Computed values

According to GGA-PBEsol, NiP3 in Im-3 has a unit-cell edge length a of 7.738 Å, a theoretical density of 4.348 g cm⁻³ and a mean nearest-neighbor separation of 2.240 Å. Experiment gives it a = 7.819 Å (skutterudite) and a density of 4.16 g/cm³ (pycnometry).
At the GGA-PBEsol level, BaFe2P2I2 in Immm (-0.5% uniaxial strain along [100]) shows a unit-cell edge length a of 5.065 Å, a b-axis lattice constant of 7.116 Å, a lattice parameter c of 10.01 Å, a theoretical density of 5.201 g cm⁻³, a mean nearest-neighbor separation of 2.386 Å and a shortest center-to-vertex distance in the P coordination polyhedron of 2.091 Å.
According to GGA-PBEsol, Rh4FeCrGe2 in #166 has a unit-cell edge length a of 4.246 Å, a lattice parameter c of 20.61 Å, a theoretical density of 10.29 g cm⁻³ and a mean nearest-neighbor separation of 2.552 Å.
At the GGA-PBE level, CsMnI3 in P63/mmc shows a unit-cell edge length a of 8.376 Å, a lattice parameter c of 6.962 Å, a theoretical density of 4.464 g cm⁻³ and a mean nearest-neighbor separation of 3.162 Å. As measured, it has a = 8.18, c = 6.95 Å (single crystal, X-ray diffraction).
At the GGA-PBEsol level, Fe2PtPd in Cmmm (at 2 GPa) shows a unit-cell edge length a of 5.346 Å, a b-axis lattice constant of 7.425 Å, a lattice parameter c of 2.671 Å, a theoretical density of 12.94 g cm⁻³, a mean nearest-neighbor separation of 2.649 Å and a shortest center-to-vertex distance in the Fe coordination polyhedron of 2.649 Å.
At the GGA-PBEsol level, Al2Cr3TiC2 in #156 shows a unit-cell edge length a of 2.866 Å, a lattice parameter c of 12.82 Å, a theoretical density of 5.131 g cm⁻³, a mean nearest-neighbor separation of 2.136 Å, a shortest center-to-vertex distance in the Al coordination polyhedron of 2.634 Å and a maximum first-shell Al–neighbour separation r_max of 2.866 Å.
At the GGA-PBE level, β-Ge3N4 in P63/m (-0.5% biaxial strain in the (0001) plane) shows a unit-cell edge length a of 8.116 Å, a lattice parameter c of 3.131 Å, a theoretical density of 5.093 g cm⁻³, a mean nearest-neighbor separation of 1.856 Å, a shortest center-to-vertex distance in the Ge coordination polyhedron of 1.852 Å and a maximum first-shell Ge–neighbour separation r_max of 1.865 Å. Measurements on unstrained Ge3N4 (P63/m) find a = 8.032 Å (powder diffraction). Measurements on unstrained Ge3N4 (phase not stated) find a density of 5.25 g/cm³ (300 K).
According to GGA-PBEsol, SnTiPb2O6 in #25 (pressure: 6 GPa) has a unit-cell edge length a of 3.957 Å, a b-axis lattice constant of 7.859 Å, a lattice parameter c of 4.047 Å, a theoretical density of 8.933 g cm⁻³, a mean nearest-neighbor separation of 2.036 Å and a shortest center-to-vertex distance in the Sn coordination polyhedron of 1.976 Å.
At the GGA-PBEsol level, TaLaCd2N4 in #119 (pressure: 3 GPa) shows a unit-cell edge length a of 4.516 Å, a lattice parameter c of 10.76 Å, a theoretical density of 9.096 g cm⁻³, a mean nearest-neighbor separation of 2.197 Å, a shortest center-to-vertex distance in the La coordination polyhedron of 2.351 Å and a maximum first-shell La–neighbour separation r_max of 2.631 Å.
At the GGA-PBEsol level, tetragonal NaTaO3 in P4/mbm shows a unit-cell edge length a of 5.491 Å, a lattice parameter c of 3.958 Å, a theoretical density of 7.012 g cm⁻³ and a mean nearest-neighbor separation of 2.086 Å. In experiments on NaTaO3 (P4/mbm), a = 5.508, c = 3.882 Å (tetragonal perovskite, powder, sol-gel, 50 nm crystallites, X-ray diffraction). In experiments on NaTaO3 (perovskite type, Pnma), the density is 7.119 g/cm³ (X-ray cell volume).
According to r²SCAN, titanium orthosilicate (TiSiO4) in #5 has a unit-cell edge length a of 9.140 Å, a b-axis lattice constant of 5.084 Å, a lattice parameter c of 9.051 Å, a theoretical density of 2.213 g cm⁻³, a mean nearest-neighbor separation of 1.693 Å and a ∠(a, c) of the conventional cell of 92.94 deg.
According to GGA-PBE, Sn2Ga3Ag3 in #25 has a unit-cell edge length a of 4.620 Å, a b-axis lattice constant of 5.864 Å, a lattice parameter c of 6.182 Å, a theoretical density of 7.637 g cm⁻³, a mean nearest-neighbor separation of 2.891 Å and a shortest center-to-vertex distance in the Sn coordination polyhedron of 2.982 Å.
According to r²SCAN, antifluorite Mg2Sn in Fm-3m has a unit-cell edge length a of 6.750 Å, a theoretical density of 3.614 g cm⁻³, a mean nearest-neighbor separation of 2.923 Å, a shortest center-to-vertex distance in the Sn coordination polyhedron of 2.923 Å and a maximum first-shell Sn–neighbour separation r_max of 2.923 Å. Measurements on it find a = 6.784 Å (antifluorite) and a density of 3.53 g/cm³ (298 K).
At the r2SCAN+D3(BJ) level, In4Ga4SSe7 in Pm (+1.2% uniaxial strain along [010]) shows a unit-cell edge length a of 6.655 Å, a b-axis lattice constant of 3.906 Å, a lattice parameter c of 16.47 Å, a theoretical density of 5.131 g cm⁻³, a mean nearest-neighbor separation of 2.532 Å and a shortest center-to-vertex distance in the In coordination polyhedron of 2.606 Å.
At the GGA-PBE level, Ni3Co3Fe2 in #47 ((001) in-plane biaxial strain of +3%) shows a unit-cell edge length a of 3.627 Å, a b-axis lattice constant of 3.648 Å, a lattice parameter c of 6.879 Å, a theoretical density of 8.477 g cm⁻³, a mean nearest-neighbor separation of 2.494 Å and a shortest center-to-vertex distance in the Ni coordination polyhedron of 2.487 Å.
At the r²SCAN level, AlScN2 in #8 ((010) in-plane biaxial strain of -1%) shows a unit-cell edge length a of 17.36 Å, a b-axis lattice constant of 3.345 Å, a lattice parameter c of 5.008 Å, a theoretical density of 3.424 g cm⁻³, a mean nearest-neighbor separation of 1.928 Å and a shortest center-to-vertex distance in the Al coordination polyhedron of 1.846 Å.